DFT results

Crystal; Symmetry; System; Method; Remark; Result; measured
Pt3S2Se4; C2/m; -; rev-vdW-DF2; -; formation enthalpy -0.40 eV per atom; -
(11-20) Si2CGe surface; #156; 3.4 Å thick; PBE; -; work function Φ 4.40 eV; -
Fe2OSe; #65; Br_O center, 1 in every 8 substituted; PBEsol; -; energy of substitution 3.62 eV; -
W2ReMoO8; -; freestanding sheet; rev-vdW-DF2; -; work function Φ 5.13 eV; -
Ga2AlP2Sb; #156; neutral Sb_i center, pure-element reservoirs, 24-atom supercell; PBE+D3(BJ); doubtful: it includes the strain energy of another functional's geometry; E_f 3.61 eV; -
rock-salt SrO; Fm-3m; -; PBEsol; -; "lattice parameter along the a axis 5.134 angstrom; D_calc 5.086 g/cm^3; average distance from each atom to its closest neighbor 2.567 angstrom; shortest interatomic distance d_min 2.567 angstrom"; a = 5.15 Å (rock salt), density 4.99 g/cm³ (cubic, single crystal, 300 K)
LiAg2Al; Fm-3m; neutral Li vacancy, 32-atom cell; PBE; doubtful; near-Fermi-level density of states (DOS, window half-width ≈ 0.4 eV) 0.305 states/eV per atom; -
Co; Fm-3m; (001) surface, 3.5 Å film; r2SCAN; -; work function Φ 4.49 eV; Co (fcc, Fm-3m): work function 5 eV
GaTe; -; neutral Te_Ga center in a sheet, Te-rich environment, 36 atoms per supercell; MACE-MPA-0 (machine-learned potential); -; E_f 1.16 eV; -
PbGeO4; #65; neutral V_O center (4-fold site), supercell of 24 atoms; r2SCAN0; -; "calculated largest spacing between adjacent energy levels near the Fermi level 2.201 eV; calculated energy separation between the highest filled and lowest empty states 2.201 eV"; -
GaAl3P3As; Pmm2; neutral Ga vacancy, 32-atom cell; MS2; doubtful: the moment doesn't fit the electron count, so bands are partly filled on this k-mesh; "total spin moment per cell 1.881 μB; maximum local spin moment 0.222 μB"; -
TaNbC2; R-3m; neutral Nb vacancy, 28-atom cell, from the pure elements; r2SCAN; -; E_f 3.81 eV; -
S; #154; -; revPBE+D3(BJ); -; average volume per atom 21.4 Å3/atom; S (Fddd): volume 25.76 Å³/atom (298 K, diffraction)
(11-20) TaNbCN surface; #166; 6.3 Å thick; r2SCAN; doubtful: it includes the strain energy of another functional's geometry; surface energy per unit area 2.91 J m-2; -
WSSe; #187; Bi_Se center (site 2 of 2), 1 in every 16 substituted; r2SCAN+rVV10; doubtful: the moment doesn't fit the electron count, so bands are partly filled on this k-mesh; "total spin moment per cell 0.750 μB; maximum local spin moment 0.091 μB"; -
BiSb5Se3Te6; #8; freestanding sheet, 2-layer; r2SCAN+rVV10; doubtful; E_vac − E_VBM 5.03 eV; -